First-principles data

r2SCAN meta-GGA predicts that Al7P2N3Sb2 (R3m) has a density of 3.717 g cm⁻³, an average nearest-neighbor distance ⟨dNN⟩ of 2.213 Å, a lattice parameter a of 3.243 Å, a unit-cell parameter c of 78.92 Å and an average nearest-neighbor distance at the 4-coordinate N site of 1.945 Å.
r²SCAN+SOC gives HfTiNbSn (P4mm) a formation energy of -0.29 eV atom⁻¹.
PET-OMAD-S (machine-learned potential) predicts that the Y-Ru-Zn compound YRuZn (P6̄m2) has a min. optical phonon freq. at Γ (imag. as negative) of 103.6 cm^-1.
DFT-LDA predicts that the sodium aluminum tin selenide NaAlSnSe₄ (I4̄) has a volume per atom of 27.3 Å³/atom.
HSE06 hybrid DFT gives SrZn3Ag2 (P6/mmm) a calculated band gap Eg of 0.00 eV.
r2SCAN meta-GGA gives Cu2CdSiS2Te2 (C2) (-2% uniaxial strain along [001]) a strain energy of 1.393 meV/atom and a stress along the uniaxial loading direction (positive for tension) of -0.940 GPa.
DFT (PBEsol) gives MoIr3 (P63/mmc) a formation energy of -0.35 eV atom⁻¹.
DFT-LDA gives ordered Mg₂Ge₀.₅Sn₀.₅ (R3̄m) a calculated band gap Eg of 0.00 eV.
DFT (PBEsol) predicts that the La-Sc-Zn compound LaScZn₄ (P6/mmm) has a bulk resistivity at room temperature of 66.9 micro-ohm cm.
DFT-LDA predicts that the indium cadmium gallium fluoride InCdGaF₆ (P312) has a calculated band gap Eg of 2.47 eV.
DFT (PBEsol) predicts that MgZn2Sn3O6 (Fmm2) has a formation energy of -1.51 eV atom⁻¹.
rVV10 predicts that ordered BeBr₁.₅Cl₀.₅ (P1) has a maximum zone-centre vibrational frequency of the computational cell of 598.3 cm^-1.
HSE06 hybrid DFT predicts that the niobium titanium carbide NbTi₅C₆ (P3̄m1) (-1.5% uniaxial strain along [0001]) has a calculated band gap Eg of 0.00 eV.
r2SCAN meta-GGA gives F₂GaO₆ScSe₂ (Pm) (on the lattice of LuScSe2O6F2) a min. optical phonon freq. at Γ (imag. as negative) of -97.68 cm^-1, an ε∞ (isotropic average) of 3.289 and a n_avg (long-wavelength limit, mean over directions) of 1.814.
DFT (PBEsol) gives ordered In₀.₅Ga₀.₅SbO₄ (P1̄) a reciprocal of the direction-averaged inverse hole effective mass of 1.463 m_e, a G_VRH of 87.72 GPa, a Hill Young's modulus EH of 226.6 GPa, a maximum zone-centre vibrational frequency of the computational cell of 752.7 cm^-1, an E_mix (ref. GaSbO₄ and InSbO₄, both P21/c) of 13.72 meV/atom and a Poisson's ratio νH in the Hill approximation of 0.292.
r²SCAN+D3(BJ) gives copper(III) fluoride (CuF₃) (C2/m) (-2.4% biaxial strain in the (001) plane, other dimensions held) a min. optical phonon freq. at Γ (imag. as negative) of 169.0 cm^-1.
DSH predicts that Li₉NTe₃ (Pm3̄m) has a calculated smallest direct gap of 3.156 eV.
SCAN predicts that the Hf-Mn-Ru-Rh compound HfMnRuRh (F4̄3m) has a density of states within about 0.2 eV of the Fermi energy of 0.711 states/eV per atom, an average vF of 3.160 10⁵ m/s, a spin polarisation in the vicinity of the Fermi level of 68.70 % and a maximum site-projected spin moment of 3.961 μB.
mBEEF predicts that Pd (Fm-3m) (-0.8% biaxial strain in the (110) plane) has a density of states within about 0.2 eV of the Fermi energy of 2.017 states/eV per atom, an average vF of 3.070 10⁵ m/s, a Drude plasma energy ħω_p averaged over directions of 7.486 eV, a (ρλ)_avg over directions of 4.540 10⁻¹⁶ Ω m², a strain energy of 0.765 meV/atom and a mean in-plane normal stress in the tension-positive convention of -1.405 GPa. Experimentally, unstrained Pd (Fm-3m) has a plasma energy of 5.46 eV (Drude fit by eye to infrared optical constants).
OFR2 predicts that the Pt-Sn-Pb compound Pt₆SnPb₅ (R32) (-1.5% biaxial strain in the (0001) plane) has a volume per atom of 21.2 Å³/atom.
DFT (PBEsol) predicts that Ba5CaSr2Ta4O18 (P-6) has a conduction-band effective mass of 1.19 m_e.
r2SCAN meta-GGA gives ordered Ga₀.₂₅Al₀.₇₅N (Amm2) (-0.5% biaxial strain in the (001) plane) an average κL at 300 K of 137.5 W m⁻¹ K⁻¹ and a Tr(κL)/3 at 300 K with zero isotopic mass variance of 144.3 W m⁻¹ K⁻¹.
HSE06 hybrid DFT gives the Mg-Zr-Ir-Rh compound MgZrIrRh (F4̄3m) a B0 of 182 GPa.
EAM (force field) predicts that the Ag-Cu-Al compound AgCuAl₂ (Cm) (remark: doubtful: it relaxed to a cell whose proportions differ from the given one's by over 8%) has a min. optical phonon freq. at Γ (imag. as negative) of 93.67 cm^-1.